Computed values

NbNi (space group P6̄m2) / DFT-PBEsol / density 8.936 g/cm³ / mean distance to the nearest neighbour 2.662 Å / lattice constant a 2.763 Å / lattice constant c 4.261 Å / mean distance from the Ni site to its 12 nearest neighbours 2.712 Å
RbFeGaF₆ (space group Imma) / PBE+U / volume 16.0 Å³/atom
bismuth sulfide, two-dimensional structure, +1.2% in-plane biaxial strain / DFT-PBEsol / energy relative to the unstrained cell 2.147 meV/atom / mean in-plane stress, positive in tension 1.092 N/m
LaNiSi (space group I4₁md), -4.5% biaxial strain parallel to (001) / WC / volume 18.9 Å³/atom
cubic perovskite KPbCl₃ / DFT-PBE / theoretical smallest direct gap 1.966 eV
CuAlAsCl (space group R3m), +1.2% biaxial strain parallel to (0001) / PET-OMat-S (machine-learned potential) / volume 22.8 Å³/atom
MoWS₃Se (space group Pm) / r2SCAN+rVV10 / theoretical band gap 0.97 eV
ordered NbAs₀.₂₅P₀.₇₅ (space group P1) / DFT (LDA) / theoretical band gap 0.00 eV
AuAg₂In (space group Fm3̄m), under 12 GPa / WC / volume 16.6 Å³/atom
AlBC (space group P-6m2) / DFT-PBE / volume 9.8 Å³/atom
Zn₂HfSnO₆ (space group R3) / HSE06@PBE / theoretical smallest direct gap 4.551 eV
defect chalcopyrite cadmium gallium selenide, +1.5% biaxial strain parallel to (110) / DFT-PBE / hole mass (harmonic mean over directions) 0.325 m_e / energy relative to the unstrained cell 2.190 meV/atom / mean in-plane stress, positive in tension 0.979 GPa
lithium bismuthide (space group Fm3̄m), under 2 GPa / DFT-PBE / theoretical band gap 0.39 eV; vs observed: Li3Bi (Fm-3m) at ambient pressure: band gap = 0.7 eV (thermal gap)
FeNi2O4 (space group Fd-3m), +1.5% biaxial strain in the (001) plane, other dimensions held / DFT-PBE (remark: doubtful) / density of states within about 0.4 eV of the Fermi level 0.846 states/eV per atom / energy relative to the unstrained cell 5.166 meV/atom / mean in-plane stress, positive in tension 6.088 GPa
AgTaS₃ (space group R3c) / DFT-PBEsol (remark: doubtful) / mean electronic relative permittivity 18.21 / long-wavelength refractive index (mean over directions) 4.267
wurtzite SnC (space group P63mc) / PET-MAD-S 1.6 (machine-learned potential) / volume 16.1 Å³/atom
ordered ZnS₀.₇₅Se₀.₂₅ (space group P3m1), -2% biaxial strain parallel to (0001) / DFT-PBE / mean electron mass 0.15 m_e
sinoite (disilicon dinitride oxide) / DFT-r2SCAN / hole mass (harmonic mean over directions) 2.342 m_e
AlInGa₂O₆ (space group R3) / DFT-HSE06 / theoretical band gap 4.40 eV
rock-salt rubidium iodide, under 3 GPa / DFT-r2SCAN / lattice constant a 6.985 Å / density 4.138 g/cm³ / mean distance to the nearest neighbour 3.493 Å / shortest distance from Rb to its first shell of neighbours 3.493 Å / longest distance from Rb to its first shell of neighbours 3.493 Å / change in volume -16.02 %; vs observed: RbI (Fm-3m) at ambient pressure: a = 7.34 Å (298 K); RbI (cubic, Fm-3m) at ambient pressure: density = 3.551 g/cm³ (single crystal, 300 K)
ordered Mg₀.₅Hg₀.₅Te₅ (space group C2/m), under 2 GPa / PBE+SOC / density of states within about 0.4 eV of the Fermi level 0.355 states/eV per atom
delta-tantalum nitride (space group Fm3̄m) / DFT-r2SCAN (remark: doubtful) / density of states within about 0.2 eV of the Fermi level 0.366 states/eV per atom
perovskite potassium zinc fluoride / MS2 / theoretical smallest direct gap 5.884 eV
MnFe₂Ni (space group C2/m), +2% biaxial strain parallel to (001) / DFT-PBEsol (remark: doubtful) / longest distance from Ni to its first shell of neighbours 2.502 Å / strain normal to the (001) plane -1.474 %